Compound	Symmetry	lab value	Method	Computed bandgap energy [eV]
orthorhombic MgZn2O3	Imm2	MgZn2O3 (alloy, P63mc): band gap = 3.99 eV (film, optical transmission)	mBEEF	2.16